Crystal & Symmetry & Case & Method & Remark & Result & experiment \\
\hline
Ga₂SeTe & P3̄m1 & +2.4% biaxial strain in the (0001) plane & PBE+D3(BJ) & - & strain energy E_s 8.068 meV atom⁻¹; mean in-plane stress σ_∥ (positive = tensile) 1.956 GPa & - \\
Bi₂CoNiSi₂ & R3m & - & GGA-PBE & - & DOS near E_F (about ±0.2 eV) 0.531 states/eV per atom & - \\
B1 InN & - & - & r²SCAN & - & volume 12.6 Å³ per atom & InN (P63mc): volume = 15.39 Å³/atom (diffraction) \\
cubic BaO₃Zr & Pm3̄m & - & r²SCAN & - & modulus of rigidity (Hill average) 100.9 GPa; E_VRH 251.2 GPa; c12 84.91 GPa; c44 90.79 GPa; transverse sound velocity v_t of the polycrystalline aggregate 4.044 km/s & shear modulus = 97.2 GPa (polycrystal, 96% dense, 298 K), Young's modulus = 243 GPa \\
Mg3Zn5O8 & Pm & Pm order with 46% unlike pairs & GGA-PBEsol & - & ρ 4.619 g/cm3; ⟨d_NN⟩ 1.970 Å; cell parameter a 7.642 Å; unit-cell parameter b 3.261 Å; lattice constant c 7.642 Å; lattice angle β of the conventional cell 94.97 ° & - \\
rock salt AsIn & - & - & r²SCAN+SOC & - & c44 22.87 GPa & - \\
AsCa₂Cl₃P₂Si₂ & Cm & - & MACE-MPA-0 (machine-learned potential) & - & E_form -0.86 eV per atom & - \\
AlAsGa₃N₂P & Cm & +0.75% biaxial strain in the (010) plane & PET-OMat-S (machine-learned potential) & - & volume 16.5 Å³ per atom & - \\
CdF₈Sr₃ & Pm3̄m & on the lattice of Ca3CdF8 & GGA-PBE & - & computed VBM–CBM gap 5.31 eV & - \\
C₂CuInO₆ & R3̄ & at 4.5 GPa & GGA-PBEsol & - & computed VBM–CBM gap 0.35 eV & - \\
Hg₂SeTe & P3m1 & - & r²SCAN & without LO-TO splitting & highest Γ-point phonon frequency 158 cm^-1 & - \\
CaOsO3 & I4/mcm & - & r²SCAN+rVV10 & - & computed VBM–CBM gap 0.00 eV & - \\
Si2GeSn & P-4m2 & -0.8% uniaxial strain along [110] & LAK & - & computed lowest direct bandgap 0.803 eV & - \\
Br₇ClTaY & P1 & +1.2% biaxial strain in the (100) plane & PBE+D3(BJ) & - & maximum first-shell bond length around chlorine 2.404 Å; strain perpendicular to the (100) plane -0.788 % & - \\
GaBC & P-6m2 & - & LDA & doubtful: it relaxed to a cell whose proportions differ from the given one's by over 8%; without LO-TO splitting & highest Γ-point phonon frequency 1133 cm^-1 & - \\
HgMg₂SeTe₂ & I4̄m2 & - & PBEsol+D3(BJ) & - & bulk modulus B 44 GPa & - \\
Al₂GaInSe₆ & Cm & +2.4% biaxial strain in the (001) plane & r²SCAN & - & maximum first-shell bond length around selenium 2.726 Å; strain perpendicular to the (001) plane -0.672 % & - \\
InN₄Sc₃ & Pm3̄m & -2.4% biaxial strain in the (001) plane, other dimensions held & GGA-PBE & without LO-TO splitting & highest Γ-point phonon frequency 572 cm^-1 & - \\
TaNb2WRu2 & P4mm & +1.5% biaxial strain in the (110) plane & r²SCAN & - & DOS near E_F (about ±0.2 eV) 0.837 states/eV per atom; strain energy E_s 7.655 meV atom⁻¹; mean in-plane stress σ_∥ (positive = tensile) 5.148 GPa & - \\
Al₂InN₃ & Cmc2₁ & -2% biaxial strain in the (001) plane & r²SCAN & - & maximum first-shell bond length around nitrogen 1.895 Å; strain perpendicular to the (001) plane 1.180 % & - \\
Al₂Hf₃NiTi₃ & Amm2 & - & MACE-MPA-0 (machine-learned potential) & - & bulk modulus B 124 GPa & - \\
CGe₃ & P4̄m2 & - & MACE-MPA-0 (machine-learned potential) & - & volume 16.9 Å³ per atom & - \\
NbSi & Cmmm & - & LDA & without LO-TO splitting & highest Γ-point phonon frequency 410 cm^-1 & - \\
monoclinic LaO₄Ta & P2₁/c & +1% uniaxial strain along [010] & r²SCAN & - & volume 13.7 Å³ per atom & unstrained LaO4Ta (P21/c): volume = 13.58 Å³/atom (diffraction) \\